Calculated properties

ZrCoRh2 in Cmcm, orthorhombic; r2SCAN; mean atomic volume 14.9 A^3/atom
RaAg2Au4 in C2/m, monoclinic; r2SCAN; mean atomic volume 23.0 A^3/atom
W3Mo3Co4Be2C2 in F-43m, cubic; r2SCAN; E_f -0.09 eV atom⁻¹
alpha-cristobalite SiO2 in P41212, (113) surface; r2SCAN; surface energy 1.79 J m-2 [observed: SiO2 (phase not stated): mean surface energy 0.287 J/m²]
orthorhombic Ni4B3; r²SCAN+DMFT at 600 K with a fixed double counting; magnetic-ion contribution to the states at the poorer edge of the DMFT gap (0 if there is no gap or a wide band sets it) 0.00 %
HgPd3Te4 in P-3m1, trigonal; r²SCAN+rVV10; mass density 8.93 g/cm^3; ΔE vs. competing phases 89 meV/atom; cohesive energy Ec 3.27 eV atom⁻¹; electronic DOS g(EF) 0.52 per eV per atom
CdPo in Pnnm, orthorhombic, (010)-oriented surface; r2SCAN; ionization potential (IP) 5.24 eV
Sc3RhO6 in R3; HSE06; calculated smallest direct band-gap energy Eg,dir 3.86 eV; bandgap calculated with spin–orbit coupling (SOC) 3.81 eV
La2Sn2O5 in Pnma, orthorhombic; r²SCAN+rVV10; calculated bandgap energy 1.63 eV
TiSn2O4 in P42/mbc, tetragonal; r²SCAN+rVV10; mass density 5.47 g/cm^3; cohesive energy Ec 5.58 eV atom⁻¹
pyrochlore NaTaO3; r²SCANh; E_f -2.80 eV atom⁻¹ [observed: NaTaO3 (orthorhombic perovskite, Pnma): formation enthalpy -1378 kJ/mol (powder, 298 K, oxide melt solution calorimetry with thermochemical cycle)]
CrGe2 in I4/mcm, tetragonal; r2SCAN; mass density 7.00 g/cm^3; ΔE vs. competing phases 115 meV/atom; cohesive energy Ec 3.64 eV atom⁻¹; electronic DOS g(EF) 0.27 per eV per atom